Q: What does SOGGA give for HfZnIn₂ (#12)?
A: The cell volume per atom is 19.1 Å³ per atom.

Q: What does PET-MAD-S 1.6+D3(BJ) (machine-learned potential) give for Cu2SiO3 (Cmc21) (-1.6% biaxial strain in the (100) plane)?
A: The cell volume per atom is 12.3 Å³ per atom.

Q: What does optB86b-vdW give for MgCd₄Se₅ (#119)?
A: The cell volume per atom is 28.5 Å³ per atom.

Task: estimate the r2SCAN+rVV10 result for Mo₂O₂BrCl₇ (#1).
Answer: cell volume per atom 23.4 Å³ per atom

Task: estimate the hybrid DFT (HSE06) result for Pt₂Cu₅Ag (#139).
Answer: cell volume per atom 13.5 Å³ per atom

Task: estimate the TPSS result for palladium.
Answer: cell volume per atom 14.9 Å³ per atom
Experimentally, Pd (Fm-3m) has a volume of 14.75 Å³/atom (diffraction).

Q: What does DFT (r2SCAN) give for SrCaNBr (#166)?
A: The cell volume per atom is 22.4 Å³ per atom.

Q: What does SevenNet-l3i5 (machine-learned potential) give for MnRuP4 (P2/m)?
A: The cell volume per atom is 14.1 Å³ per atom.

Q: What does DFT-PBEsol give for K2CaCd2Te4 (C2/m)?
A: The cell volume per atom is 33.6 Å³ per atom.

Q: What does DFT (r2SCAN) give for Ga₄SeSTe₄ (#1)?
A: The cell volume per atom is 29.9 Å³ per atom.

Q: What does DFT-PBEsol give for Sn₂Ge₉C (#156)?
A: The cell volume per atom is 22.9 Å³ per atom.

Q: What does DFT (LDA) give for GaAsSiTe (#156)?
A: The cell volume per atom is 24.6 Å³ per atom.

Q: What does DFT (r2SCAN) give for Ag2RbPS4 (I-42m)?
A: The cell volume per atom is 23.3 Å³ per atom.

Q: What does PET-OMat-S+D3(BJ) (machine-learned potential) give for sodium tetrachloromercurate (#65)?
A: The cell volume per atom is 24.7 Å³ per atom.

Task: estimate the DFT (LDA) result for Zn₂Hg₂Se₂STe (#6).
Answer: cell volume per atom 25.3 Å³ per atom

Q: What does HISS give for nickel monoboride (#63)?
A: The cell volume per atom is 7.7 Å³ per atom.
When it is measured, the volume is 8.02 Å³/atom (diffraction).

Q: What does DFT (r2SCAN) give for HfTiNbN₃ (#107)?
A: The cell volume per atom is 10.8 Å³ per atom.

Q: What does PET-MAD-S 1.6 (machine-learned potential) give for AgAl₄ (#12)?
A: The cell volume per atom is 16.2 Å³ per atom.

Q: What does r2SCAN+rVV10 give for Ba4SnSiS8 (Pm)?
A: The cell volume per atom is 28.0 Å³ per atom.

Q: What does DFT-PBEsol give for SnPbO3 (R3)?
A: The cell volume per atom is 17.6 Å³ per atom.
In the lab, SnPbO3 (Fd-3m) shows a volume of 15.39 Å³/atom (diffraction).

Q: What does rVV10 give for C2HgN2S2 (P21/c)?
A: The cell volume per atom is 19.4 Å³ per atom.
Measurements on C2HgN2S2 (C2/m) find a volume of 20.12 Å³/atom (diffraction).

Task: estimate the DFT (LDA) result for SrLaAg₂P₂ (#164).
Answer: cell volume per atom 21.6 Å³ per atom

Task: estimate the DFT-PBEsol result for Cu₂GeS₂Te (#44).
Answer: cell volume per atom 20.4 Å³ per atom

Task: estimate the hybrid DFT (HSE06) result for V₃Al (#123).
Answer: cell volume per atom 13.6 Å³ per atom

Task: estimate the hybrid DFT (HSE06) result for SrTiIrGa (#216).
Answer: cell volume per atom 17.9 Å³ per atom

Q: What does DFT-PBEsol give for A15 V3Ir (Pm-3n) (+1.2% biaxial strain in the (111) plane)?
A: The cell volume per atom is 13.4 Å³ per atom.
When unstrained V3Ir (Pm-3n) is measured, the volume is 13.70 Å³/atom (diffraction).

Task: estimate the DFT-PBEsol result for Ca3MgAg5La3 (Imm2).
Answer: cell volume per atom 25.9 Å³ per atom

Task: estimate the DFT (LDA) result for IrB2 (Pmmn).
Answer: cell volume per atom 9.2 Å³ per atom

Q: What does DFT (r2SCAN) give for defect chalcopyrite HgGa2S4 (I-4)?
A: The cell volume per atom is 22.9 Å³ per atom.
Measurements on HgGa2S4 (I-4) find a volume of 22.21 Å³/atom (diffraction).

Task: estimate the Tersoff (force field) result for GeSi₂ (#156) (under uniaxial strain of +2.4% in the [0001] direction).
Answer: cell volume per atom 21.2 Å³ per atom

Task: estimate the DFT (r2SCAN) result for NaGeSb (P63mc).
Answer: cell volume per atom 27.9 Å³ per atom

Task: estimate the hybrid DFT (HSE06) result for Ge₂Si (#140).
Answer: cell volume per atom 17.7 Å³ per atom